crystal  space group  system  theory  computed band gap [eV]  expt.
trigonal Si$_4$BC$_4$S  P3m1  -  HSE06  2.7  -
cubic Mg$_4$P$_2$Te  Fd$\bar{3}$m  -  r2SCAN  2.0  -
orthorhombic TiSeI  Pmmn  spin polarisation off  r2SCAN+rVV10  0.0  -
hexagonal Na$_4$Cu$_6$O$_5$  P$\bar{6}$2c  -  DD-r2SCANH with spin-orbit coupling  2.5  -
ReIrGa4  F222  -  HSE06  1.4  -
tetragonal Cs$_2$SrCaBr$_6$  I4/m  -  HSE06  5.8  -
rhombohedral NaSrAgC$_4$  R3m  -  HSE06 with spin-orbit coupling  3.9  -
K3OsTa2O9  P-3m1  -  r2SCAN  0.5  -
antiperovskite Sr$_3$SbN  -  -  HSE06  1.0  optical gap 1.15 eV (at an unstated temperature, by diffuse reflectance, on a powder)
cubic ZnSc$_2$S$_4$  Fd$\bar{3}$m  -  HSE06  1.6  band gap 2.1 eV (spinel)
K2AgTaS4  Fddd  -  HSEsol  3.4  -
hexagonal ThPtAl  P$\bar{6}$2m  -  r2SCAN  0.0  -
NaTlCl2  R-3m  -  G0W0 with spin-orbit coupling  4.8  -
rhombohedral MnRhO$_3$  R3  -  HSE06  1.6  -
tetragonal Rb$_2$ZnFe$_2$S$_4$  P4$_2$/nnm  -  HSE06  2.5  -
monoclinic NaAgO$_2$  C2/m  -  r2SCAN  0.9  -
monoclinic InSb$_2$Se$_4$Br  C2/m  -  HSE06  1.6  band gap 1.35 eV (UV-vis diffuse reflectance)
rhodochrosite (manganese carbonate)  R$\bar{3}$c  -  HSE06  5.4  -
RbK3S2  Pn-3m  -  r2SCAN+rVV10  2.5  -
monoclinic ZrICl  C2/m  -  an optimally tuned hybrid with spin-orbit coupling  0.9  -
TaSeS  P63mc  -  r2SCAN+rVV10  0.2  TaSeS (phase not stated): band gap 0 eV (a metal, no gap)
rhombohedral ordered KBr$_{0.5}$Cl$_{0.5}$  R3m  -  HSEsol  5.5  -
monoclinic ScZr$_2$Si$_3$  P2$_1$/m  -  PBE  0.0  -
hexagonal W$_2$Be$_3$B  P6$_3$/mmc  -  PBE  0.0  -